{"formula": "Ti₅C₄", "sg": "I4/m", "xc": "MACE-MPA-0 (machine-learned potential)", "remark": "without LO-TO splitting", "highest Γ-point phonon frequency [cm^-1]": 681}
{"formula": "rock-salt YSe", "sg": "Fm-3m", "xc": "r2SCAN", "remark": "without LO-TO splitting", "highest Γ-point phonon frequency [cm^-1]": 206}
{"formula": "Mn2V2Se3S3", "sg": "Pm", "xc": "MACE-MPA-0 (machine-learned potential)", "remark": "without LO-TO splitting", "highest Γ-point phonon frequency [cm^-1]": 350}
{"formula": "SrMnSi", "sg": "P4/nmm", "xc": "SevenNet-0 (machine-learned potential)", "remark": "without LO-TO splitting", "highest Γ-point phonon frequency [cm^-1]": 342}
{"formula": "BaC₄O₄", "sg": "I4₁/amd", "xc": "MACE-MPA-0 (machine-learned potential)", "remark": "without LO-TO splitting", "highest Γ-point phonon frequency [cm^-1]": 2093}
{"formula": "Cd₄Hg₂SeTe₅", "sg": "Cm", "xc": "Stillinger-Weber (force field)", "remark": "without LO-TO splitting", "highest Γ-point phonon frequency [cm^-1]": 228}
{"formula": "VCr₇", "sg": "I4/mmm", "xc": "HSE06", "remark": "without LO-TO splitting", "highest Γ-point phonon frequency [cm^-1]": 386}
{"formula": "ScInSe2", "sg": "R-3m", "xc": "PBEsol", "remark": "without LO-TO splitting", "highest Γ-point phonon frequency [cm^-1]": 272}
{"formula": "Co₈Mn₃FeGa₄", "sg": "Pm3̄m", "xc": "PBEsol", "remark": "without LO-TO splitting", "highest Γ-point phonon frequency [cm^-1]": 307}
{"formula": "CdGe₃C₂", "sg": "P3m1", "xc": "PET-OMat-S (machine-learned potential)", "remark": "without LO-TO splitting", "highest Γ-point phonon frequency [cm^-1]": 697}
{"formula": "CoNi₂Ag₃Al₆", "sg": "Pm", "xc": "MACE-MPA-0 (machine-learned potential)", "remark": "without LO-TO splitting", "highest Γ-point phonon frequency [cm^-1]": 335}
{"formula": "MgCoPI", "sg": "Pmm2", "xc": "MACE-MPA-0 (machine-learned potential)", "remark": "without LO-TO splitting", "highest Γ-point phonon frequency [cm^-1]": 321}
{"formula": "NpAl₃", "sg": "Pm3̄m", "case": "+4.5% uniaxial strain along [110]", "xc": "HSE06", "remark": "not the ground state; doubtful; without LO-TO splitting", "highest Γ-point phonon frequency [cm^-1]": 263}
{"formula": "NaRhBr₆", "sg": "R3̄", "xc": "SevenNet-l3i5 (machine-learned potential)", "remark": "without LO-TO splitting", "highest Γ-point phonon frequency [cm^-1]": 190}
{"formula": "TaMnAl₂", "sg": "P4/mmm", "xc": "HSE06", "remark": "doubtful: it relaxed to a cell whose proportions differ from the given one's by over 8%; without LO-TO splitting", "highest Γ-point phonon frequency [cm^-1]": 283}
{"formula": "rock-salt InN", "sg": "Fm3̄m", "xc": "GFN1-xTB (tight binding)", "remark": "without LO-TO splitting", "highest Γ-point phonon frequency [cm^-1]": 256, "experimental value": "InN (F-43m): highest zone-centre phonon = 457 cm⁻¹ (film, Raman scattering)"}
{"formula": "Ti₂N₂Te", "sg": "P3̄m1", "xc": "HSE06", "remark": "without LO-TO splitting", "highest Γ-point phonon frequency [cm^-1]": 583}
{"formula": "NaBrI₆", "sg": "R3̄m", "xc": "PET-OMat-S (machine-learned potential)", "remark": "without LO-TO splitting", "highest Γ-point phonon frequency [cm^-1]": 189}
{"formula": "Sr₂Ta₃O₈", "sg": "C2/m", "xc": "MACE-MPA-0 (machine-learned potential)", "remark": "without LO-TO splitting", "highest Γ-point phonon frequency [cm^-1]": 608}
{"formula": "Sr₂LaTaO₆", "sg": "R3̄", "xc": "PBEsol", "remark": "without LO-TO splitting", "highest Γ-point phonon frequency [cm^-1]": 767}
{"formula": "Pb₄SnSe₃Te₂", "sg": "R3̄m", "xc": "PET-OMat-S (machine-learned potential)", "remark": "without LO-TO splitting", "highest Γ-point phonon frequency [cm^-1]": 153}
{"formula": "FeNiAl₂", "sg": "P4/mmm", "xc": "SevenNet-0 (machine-learned potential)", "remark": "without LO-TO splitting", "highest Γ-point phonon frequency [cm^-1]": 344}
{"formula": "Sn6Si3C", "sg": "R3m", "xc": "PET-MAD-S 1.6 (machine-learned potential)", "remark": "without LO-TO splitting", "highest Γ-point phonon frequency [cm^-1]": 555}
{"formula": "Cu₄NiSn", "sg": "C2", "xc": "PBEsol", "remark": "without LO-TO splitting", "highest Γ-point phonon frequency [cm^-1]": 255}